Sr2AuZn2Sb3 (P6_3/mmc), at a pressure of 0.5 GPa / PET-OMat-S (machine-learned potential) / V/N 28.2 A^3/atom
Na2TiN2 (P-3m1) / HISS / V/N 15.1 A^3/atom
inverse Heusler Fe2CoGe, biaxial ε_∥ = -1%, (110) plane / r²SCAN / V/N 11.5 A^3/atom
Cs2PbF2I4 (I4/mmm) / r²SCAN / V/N 41.7 A^3/atom
Ti3Co4 (I4/mmm) / GAM / V/N 13.4 A^3/atom
NaBe2Zn2P3 (R3m), R3m ordered phase, 50% dissimilar pairs / GGA-PBEsol / V/N 16.3 A^3/atom
RuIr (P-3m1), biaxial ε_∥ = -1%, (0001) plane / GGA-PBEsol / V/N 13.5 A^3/atom
Sn4GeSiC2 (Pm), uniaxially strained by +1.5% along [100] / GGA-PBEsol / V/N 22.2 A^3/atom
Nb4TiC3 (P6_3/mmc), at a pressure of 8 GPa / r²SCAN / V/N 12.8 A^3/atom
C24H18N6 (P-1), at a pressure of 0.5 GPa / rVV10 / V/N 9.4 A^3/atom; vs experimental value: C24H18N6 (P-1) at ambient pressure: volume = 10.20 Å³/atom (298 K, diffraction)
CdGa3 (Cmmm) / r²SCAN (remark: doubtful: it relaxed to a cell whose proportions differ from the given one's by over 8%) / V/N 19.2 A^3/atom
MnFe8Ni3 (Pmmm) / r²SCAN / V/N 11.7 A^3/atom
Co5Ni4 (I4/mmm) / PET-OMat-S (machine-learned potential) / V/N 10.8 A^3/atom
rock-salt tin monosulfide / r²SCAN / V/N 24.5 A^3/atom; vs experimental value: volume = 24.39 Å³/atom (diffraction)
CoZn13 (C2/m) / HSEsol / V/N 13.8 A^3/atom; vs experimental value: volume = 14.32 Å³/atom (diffraction)
MoSe3 (Imma) / PET-OMAD-S (machine-learned potential) / V/N 21.9 A^3/atom
GdSH (P4/nmm), at a pressure of 6 GPa / BEEF-vdW / V/N 15.2 A^3/atom
Ca2MnI6 (P-31m), at a pressure of 1 GPa / LDA / V/N 33.4 A^3/atom
ScGaMgO4 (R3m) / r²SCAN / V/N 11.3 A^3/atom
V3Cr4Si (Pmmm) / GGA-PBEsol / V/N 11.8 A^3/atom
CePdAs2 (P4/nmm) / r²SCAN / V/N 20.0 A^3/atom
strontium oxide (Pm-3m), at a pressure of 15 GPa / GGA-PBEsol / V/N 13.0 A^3/atom; vs experimental value: SrO (Fm-3m) at ambient pressure: volume = 17.19 Å³/atom (298 K, diffraction)
CrAsS4 (C2/m), started as C2 / rVV10 / V/N 21.3 A^3/atom
stannite Cu2HgGeS4 (I-42m), -3% biaxial strain in the (110) plane / r²SCAN / V/N 19.2 A^3/atom; vs experimental value: unstrained Cu2HgGeS4 (I-42m): volume = 19.84 Å³/atom (diffraction)
HgPb2SnS4 (C2/m) / LDA / V/N 23.0 A^3/atom
Ni3ZnO7 (R-3), biaxial ε_∥ = -1%, (0001) plane / HSE / V/N 10.0 A^3/atom
Zr6CuBi2 (P-62m) / SevenNet-0 (machine-learned potential) / V/N 22.7 A^3/atom
SrCaNb2O6 (Pmn2_1), uniaxially strained by +1.5% along [010] / r²SCAN / V/N 12.8 A^3/atom
SmYCo (Immm) / MACE-MPA-0 (machine-learned potential) / V/N 25.2 A^3/atom
V2WRe2 (R-3m) / GGA-PBEsol / V/N 14.1 A^3/atom
Na2CdSiSeS3 (Cmc21) / HSE / V/N 22.0 A^3/atom
CaIrO3-type gallium(III) oxide (Cmcm) / r²SCAN / V/N 9.3 A^3/atom; vs experimental value: Ga2O3 (C2/m): volume = 10.44 Å³/atom (273 K, diffraction)